Computed values

wurtzite gallium nitride (P63mc, No. 186) by revPBE0 => theoretical minimum direct band gap 3.938 eV; vs observed: band gap = 3.5 eV (wurtzite)
tetragonal BaCaAg2Te2F2 (P4mm, No. 99) by WC => theoretical minimum direct band gap 1.038 eV
rhombohedral Al5PBi2Sb2 (R3m, No. 160), (0001)-plane biaxial strain: +1.6% by HSE06 => theoretical minimum direct band gap 0.364 eV
rhombohedral InGa2BP4 (R3m, No. 160) by HISS => theoretical minimum direct band gap 1.312 eV
tetragonal Bi3S3O2 (I4/mmm, No. 139), (001)-plane biaxial strain: +1.6% by rVV10 => theoretical minimum direct band gap 0.284 eV
monoclinic cesium hydrosulfide (P21/m, No. 11), (010)-plane biaxial strain: -1% by HSE06 => theoretical minimum direct band gap 4.283 eV
orthorhombic AgCNS (Pnnm, No. 58) by HSE06 => theoretical minimum direct band gap 3.415 eV
tetragonal BeAg2GeS4 (I-4, No. 82), shear strain of +3.38% between the [110] and [001] directions by r2SCAN+D3(BJ)-ATM => theoretical minimum direct band gap 1.955 eV
rhombohedral Mg2Cd3Se5 (magnesium cadmium selenide) (R-3m, No. 166) by LDA (remark: doubtful: the gap is so narrow that the bands may be crossed or inverted) => theoretical minimum direct band gap 0.472 eV
orthorhombic barium orthoplumbate (Pbam, No. 55) by HSE12 => theoretical minimum direct band gap 3.366 eV
trigonal Ga2B4As3Sb3 (P3m1, No. 156) by M08-SO => theoretical minimum direct band gap 3.149 eV
monoclinic Sn2HfF8 (tin hafnium fluoride) (C2/m, No. 12) by DD-r2SCANH+SOC => theoretical minimum direct band gap 6.844 eV
rhombohedral LaCuSeTe (R-3m, No. 166) by GW (G₀W₀@r2SCAN) => theoretical minimum direct band gap 1.077 eV
orthorhombic Cd2MgS2Te (Imm2, No. 44) by SCAN0 => theoretical minimum direct band gap 2.645 eV
hexagonal cesium auride (P-6m2, No. 187) by DD-r2SCANH => theoretical minimum direct band gap 3.589 eV
tetragonal InGa4P5 (indium gallium phosphide) (I-4m2, No. 119), same cell size and shape as InGa4As5 by HSE06 => theoretical minimum direct band gap 1.468 eV
orthorhombic silicon carbide (Imm2, No. 44), (100)-plane biaxial strain: -0.8% by evGW0@r2SCAN => theoretical minimum direct band gap 2.471 eV; vs observed: unstrained SiC (3C, F-43m): smallest direct gap = 5.8 eV (X5v-X1c critical point transition, assigned with band calculation, reflectivity)
rhombohedral TlO3Cl (R3m, No. 160) by MGGAC => theoretical minimum direct band gap 4.854 eV
BiSbSTeSe (Cm), +2% biaxial strain in the (100) plane by B1WC => theoretical minimum direct band gap 0.699 eV
orthorhombic K2TaNbO6 (potassium tantalum niobium oxide) (Imm2, No. 44) by DD-r2SCANH+SOC => theoretical minimum direct band gap 4.078 eV
wurtzite-derived Mg2PN3 by DD-RSH-CAM => theoretical minimum direct band gap 6.935 eV
tetragonal AgCuSc2S4 (silver copper scandium sulfide) (I-42m, No. 121) by PBEsol => theoretical minimum direct band gap 1.425 eV
rhombohedral HgSc4Sb4S (R3m, No. 160) by r2SCAN => theoretical minimum direct band gap 0.917 eV
orthorhombic Sc2InAlN4 (scandium indium aluminum nitride) (Cmmm, No. 65) by M06 => theoretical minimum direct band gap 2.803 eV